With DFT-r2SCAN, we obtain for MgMnSn4 (I4/mcm) (remark: metallic, and in good metals electrons carry most of the heat) a bulk over shear modulus of 1.91, a longitudinal sound speed of 3.63 km/s, a transverse sound speed of 2.01 km/s, a mean sound speed of 2.24 km/s, a Debye temperature of 234 K and a minimum lattice thermal conductivity of 0.52 W/(m K).

With r2SCAN+rVV10, we obtain for La6SbAs2S3 (#12) (remark: metallic, and in good metals electrons carry most of the heat) a bulk over shear modulus of 1.76, a longitudinal sound speed of 4.73 km/s, a transverse sound speed of 2.69 km/s, a mean sound speed of 2.99 km/s, a Debye temperature of 292 K and a minimum lattice thermal conductivity of 0.61 W/(m K).

With DFT-r2SCAN, we obtain for BaCaGaF7 (#13) a bulk over shear modulus of 2.33, a longitudinal sound speed of 4.79 km/s, a transverse sound speed of 2.50 km/s, a mean sound speed of 2.80 km/s, a Debye temperature of 347 K and a minimum lattice thermal conductivity of 0.94 W/(m K).

Calculations on Ta2NbSe2S4 (#8) with r2SCAN+rVV10 yield a bulk over shear modulus of 1.68, a longitudinal sound speed of 3.65 km/s, a transverse sound speed of 2.10 km/s, a mean sound speed of 2.34 km/s, a Debye temperature of 253 K and a minimum lattice thermal conductivity of 0.58 W/(m K).

Calculations on Sr6Sn2NS (#225) with r2SCAN+rVV10 (remark: metallic, and in good metals electrons carry most of the heat) yield a bulk over shear modulus of 1.54, a longitudinal sound speed of 4.29 km/s, a transverse sound speed of 2.53 km/s, a mean sound speed of 2.80 km/s, a Debye temperature of 264 K and a minimum lattice thermal conductivity of 0.52 W/(m K).

Experimentally, VSe2 (1T, charge density wave state, P-3m1) has a Debye temperature of 213 K (calorimetric, relaxation calorimetry). Calculations on 2H-vanadium(IV) selenide with r2SCAN+rVV10 yield a bulk over shear modulus of 1.72, a longitudinal sound speed of 3.65 km/s, a transverse sound speed of 2.09 km/s, a mean sound speed of 2.32 km/s, a Debye temperature of 252 K and a minimum lattice thermal conductivity of 0.58 W/(m K).

With DFT-r2SCAN, we obtain for CoRhGe (#129) (remark: metallic, and in good metals electrons carry most of the heat) a bulk over shear modulus of 3.68, a longitudinal sound speed of 5.25 km/s, a transverse sound speed of 2.34 km/s, a mean sound speed of 2.64 km/s, a Debye temperature of 332 K and a minimum lattice thermal conductivity of 0.98 W/(m K).

Calculations on Cu3Sn (#63) with DFT-r2SCAN (remark: metallic, and in good metals electrons carry most of the heat) yield a bulk over shear modulus of 2.69, a longitudinal sound speed of 4.51 km/s, a transverse sound speed of 2.25 km/s, a mean sound speed of 2.52 km/s, a Debye temperature of 312 K and a minimum lattice thermal conductivity of 0.86 W/(m K).

Calculations on La3CoSn7 (#38) with DFT-r2SCAN (remark: metallic, and in good metals electrons carry most of the heat) yield a bulk over shear modulus of 1.74, a longitudinal sound speed of 3.93 km/s, a transverse sound speed of 2.24 km/s, a mean sound speed of 2.49 km/s, a Debye temperature of 248 K and a minimum lattice thermal conductivity of 0.52 W/(m K).

Calculations on NiTiTeO6 (#163) with r2SCAN+U yield a bulk over shear modulus of 2.09, a longitudinal sound speed of 6.64 km/s, a transverse sound speed of 3.59 km/s, a mean sound speed of 4.01 km/s, a Debye temperature of 537 K and a minimum lattice thermal conductivity of 1.6 W/(m K).

Calculations on Sr8Ga7 (#198) with DFT-r2SCAN (remark: metallic, and in good metals electrons carry most of the heat) yield a bulk over shear modulus of 1.46, a longitudinal sound speed of 3.82 km/s, a transverse sound speed of 2.29 km/s, a mean sound speed of 2.53 km/s, a Debye temperature of 237 K and a minimum lattice thermal conductivity of 0.46 W/(m K).

With r2SCAN+rVV10, we obtain for C8H5NO2 (#2) a bulk over shear modulus of 2.65, a longitudinal sound speed of 3.93 km/s, a transverse sound speed of 1.97 km/s, a mean sound speed of 2.21 km/s, a Debye temperature of 307 K and a minimum lattice thermal conductivity of 0.95 W/(m K).

Calculations on Ti8CN4 (#166) with DFT-r2SCAN (remark: metallic, and in good metals electrons carry most of the heat) yield a bulk over shear modulus of 1.88, a longitudinal sound speed of 8.44 km/s, a transverse sound speed of 4.71 km/s, a mean sound speed of 5.24 km/s, a Debye temperature of 688 K and a minimum lattice thermal conductivity of 1.9 W/(m K).

Calculations on Hf5Co4Rh (#123) with DFT-r2SCAN (remark: metallic, and in good metals electrons carry most of the heat) yield a bulk over shear modulus of 2.06, a longitudinal sound speed of 4.56 km/s, a transverse sound speed of 2.47 km/s, a mean sound speed of 2.76 km/s, a Debye temperature of 325 K and a minimum lattice thermal conductivity of 0.83 W/(m K).

With DFT-r2SCAN, we obtain for Zr6Ga2C (#14) (remark: metallic, and in good metals electrons carry most of the heat) a bulk over shear modulus of 2.00, a longitudinal sound speed of 5.23 km/s, a transverse sound speed of 2.86 km/s, a mean sound speed of 3.19 km/s, a Debye temperature of 351 K and a minimum lattice thermal conductivity of 0.83 W/(m K).

With DFT-r2SCAN, we obtain for Ta4Nb3Rh (#123) (remark: metallic, and in good metals electrons carry most of the heat) a bulk over shear modulus of 3.68, a longitudinal sound speed of 4.60 km/s, a transverse sound speed of 2.05 km/s, a mean sound speed of 2.32 km/s, a Debye temperature of 266 K and a minimum lattice thermal conductivity of 0.72 W/(m K).